Simulation summary

Crystal	Symmetry	Theory	Remark	Highest-frequency Γ mode without LO–TO splitting [1/cm]	experiment
ZnAu(CN)₃	Ima2, orthorhombic	r²SCAN	without LO-TO splitting	2290	-
monoclinic barium bismuth oxide	C2/m, monoclinic	r²SCAN	without LO-TO splitting	516	highest zone-centre phonon = 565 cm⁻¹ (breathing-distorted perovskite, Raman scattering)
Sr₂ScAsS₂	I4/mmm, tetragonal	r²SCAN	without LO-TO splitting	245	-
Cs₄Cu₃Cd₅Sb₁₅	R3, rhombohedral	r2SCAN+rVV10	without LO-TO splitting	198	-
RhIrI4Cl2	C2	r2SCAN+rVV10	without LO-TO splitting	281	-
KF₃	R-3m, rhombohedral	HSE06	without LO-TO splitting	507	-
Al(SCN)S	P21/m	LDA	without LO-TO splitting	2169	-
NaLiCu₂O₄	P-1, triclinic	PBEsol	without LO-TO splitting	654	-
CdReCO₆	P-1, triclinic	r²SCAN	without LO-TO splitting	1642	-
LiF	Cmc21	r²SCAN	without LO-TO splitting	632	LiF (Fm-3m): highest zone-centre phonon = 305.2 cm⁻¹
RbTaMoO₆	P1, triclinic	r²SCAN	without LO-TO splitting	961	-
BaHSBr	R3m, rhombohedral	r2SCAN+rVV10	without LO-TO splitting	2749	-
layered perovskite rubidium lanthanum tantalate	-	r²SCAN	without LO-TO splitting	930	-
La2NCl3	Ibam	r²SCAN	without LO-TO splitting	559	-
Sc(CN2)F	C2/c	HSE06	without LO-TO splitting	2090	-
KLuF4	Pmma	r²SCAN	without LO-TO splitting	481	-